Simulation summary

1. Ti3MoB4 (space group Pm): DFT (r2SCAN) G-modulus 204.6 GPa, tensile modulus 480 GPa
2. CsCrV2O7 (space group P2/c): DFT (r2SCAN) G-modulus 42 GPa, tensile modulus 104 GPa
3. C-type Y2O3: DFT (r2SCAN) G-modulus 66 GPa, tensile modulus 173 GPa [experiment: shear modulus = 69.6 GPa (ceramic, 298 K, extrapolated to zero porosity), Young's modulus = 165 GPa (cubic, ceramic)]
4. Li4Fe3GaO8 (space group P-4m2): r2SCAN+U G-modulus 91 GPa, tensile modulus 224 GPa
5. SmMnO3 (space group Pnma): DFT (r2SCAN) G-modulus 76 GPa, tensile modulus 198 GPa
6. MnNi6Al (space group P4/mmm): DFT (r2SCAN) G-modulus 98 GPa, tensile modulus 250 GPa
7. Ti3VMo (space group P21/m): DFT (r2SCAN) G-modulus 52 GPa, tensile modulus 138 GPa
8. Zr4IrGa (space group I422): DFT (r2SCAN) G-modulus 42 GPa, tensile modulus 113 GPa
9. Ca2HfO4 (space group Pbam): DFT (r2SCAN) G-modulus 76 GPa, tensile modulus 192 GPa
10. Ti3V (space group Fm-3m): DFT (r2SCAN) G-modulus 38 GPa, tensile modulus 102 GPa
11. KHS3 (space group P21): r2SCAN+rVV10 G-modulus 8 GPa, tensile modulus 21 GPa
12. Hf5AgSn3 (space group P63/mcm): DFT-PBEsol G-modulus 61 GPa, tensile modulus 157 GPa
13. sarcopside Fe3(PO4)2 (space group P21/c): r2SCAN+U G-modulus 43 GPa, tensile modulus 113 GPa
14. Ti6Co7Al17 (space group Fm-3m): DFT (r2SCAN) G-modulus 108 GPa, tensile modulus 263 GPa
15. B2 TiCo, no spin: DFT (r2SCAN) G-modulus 27.4 GPa, tensile modulus 78.6 GPa [experiment: TiCo (Pm-3m): shear modulus = 54 GPa, Young's modulus = 143 GPa]
16. orthorhombic PtSi (space group Pnma): DFT (r2SCAN) G-modulus 76.4 GPa, tensile modulus 202 GPa
17. Co3(BO3)(PO4) (space group Cm): r2SCAN+U G-modulus 46 GPa, tensile modulus 121 GPa
18. Zn3Al2Se6 (space group R3): DFT (r2SCAN) G-modulus 26 GPa, tensile modulus 66 GPa
19. Nb5As4 (space group I4/m): DFT (r2SCAN) G-modulus 67 GPa, tensile modulus 169 GPa
20. tetragonal BaWO4: DFT (r2SCAN) G-modulus 26 GPa, tensile modulus 69 GPa
21. Y5AlSe4 (space group I4/m): DFT (r2SCAN) G-modulus 45 GPa, tensile modulus 112 GPa
22. ordered InSb0.125P0.875 (space group F-43m): r2SCAN+rVV10 G-modulus 32 GPa, tensile modulus 82 GPa
23. YTiB4 (space group P6/mmm): DFT (r2SCAN) G-modulus 213 GPa, tensile modulus 475 GPa
24. Ba3Sc2O5Cl2 (space group I4/mmm): DFT (r2SCAN) G-modulus 41 GPa, tensile modulus 104 GPa
25. Ni5O6 (space group C2/m): DFT (r2SCAN) G-modulus 86 GPa, tensile modulus 220 GPa
26. Na4Mn2O5 (space group Fddd): DFT (r2SCAN) G-modulus 58 GPa, tensile modulus 144 GPa
27. AgAu3In (space group P21/m): DFT (r2SCAN) G-modulus 17 GPa, tensile modulus 49 GPa
28. ZrTiC (space group Imma): DFT (r2SCAN) G-modulus 76 GPa, tensile modulus 192 GPa
29. CaGe2 (space group P-3m1): DFT (r2SCAN) G-modulus 34 GPa, tensile modulus 85 GPa
30. InGeTe (space group R-3m): r2SCAN+rVV10 G-modulus 19 GPa, tensile modulus 46 GPa
31. RaSn (space group Cmcm): DFT (r2SCAN) G-modulus 16 GPa, tensile modulus 39 GPa
32. Ga2VO4 (space group P4122): r2SCAN+U G-modulus 83 GPa, tensile modulus 220 GPa